BiSnPd₂In [C2/m, #12] | SOGGA | volume per atom: 21.8 Å3/atom
Zn₆Pt₃Sr₂ [P-62m, #189] | r²SCAN | volume per atom: 19.7 Å3/atom
Bi₃In₃Te₅Se [Cm, #8] | MACE-MPA-0 (machine-learned potential) | volume per atom: 34.9 Å3/atom
ScLuLa₂O₆ [P-6m2, #187] | r²SCAN | volume per atom: 15.6 Å3/atom
SrPtAl6 [P4/mmm] | HSEsol+SOC | volume per atom: 19.6 Å3/atom
Ge₂TeSe₂S₄ [C2/m, #12] | r2SCAN+rVV10 | volume per atom: 22.6 Å3/atom
Ga₂Y₆SeS₁₁ [Cm, #8] | GGA-PBEsol | volume per atom: 22.3 Å3/atom
CuYMgP₂ [P3m1, #156] | r²SCAN | volume per atom: 18.9 Å3/atom
Sr3GeO [Pnma] | r²SCAN | volume per atom: 25.8 Å3/atom; vs experimental value: volume 25.73 Å³/atom (diffraction)
OsO₂BrCl [Fmm2, #42] | rev-vdW-DF2 (remark: doubtful: it relaxed to a cell whose proportions differ from the given one's by over 8%) | volume per atom: 20.0 Å3/atom
CaAg4P2 [P42/mnm] | PET-OMat-S (machine-learned potential) | volume per atom: 19.0 Å3/atom
IrCaB [C2/m, #12] | r²SCAN | volume per atom: 17.9 Å3/atom
CdHg2SeTe2 [C2] | GGA-PBEsol | volume per atom: 28.7 Å3/atom
Ga₂AgAsSeS [C222₁, #20] | PET-OMat-S (machine-learned potential) | volume per atom: 24.0 Å3/atom
ReRbKBr₆ [F-43m, #216] | LDA (remark: not the ground state) | volume per atom: 28.5 Å3/atom
ScLuO₂ [R-3m, #166] | PET-OMat-S (machine-learned potential) | volume per atom: 15.9 Å3/atom
W₃BaSe₃ [P6₃/m, #176] | GGA-PBEsol | volume per atom: 21.9 Å3/atom
PtNbGe [Pnma, #62] | r²SCAN | volume per atom: 16.0 Å3/atom
NiRh₄ [R-3m, #166] | MACE-MPA-0 (machine-learned potential) | volume per atom: 13.7 Å3/atom
Bi₃Sr₂Ba₂LiO₁₂ [Fmmm, #69] | HSE | volume per atom: 14.8 Å3/atom
BiSnAu₂ [P-6m2, #187] | r²SCAN | volume per atom: 24.5 Å3/atom
L12 CuPd₃ | PET-OMAD-S (machine-learned potential) | volume per atom: 13.8 Å3/atom
RuK₂Cl₄Br₂ [I4/mmm, #139] | GGA-PBEsol | volume per atom: 26.4 Å3/atom
MgCdS2 [Pmc21] | PET-OMAD-S (machine-learned potential) | volume per atom: 23.6 Å3/atom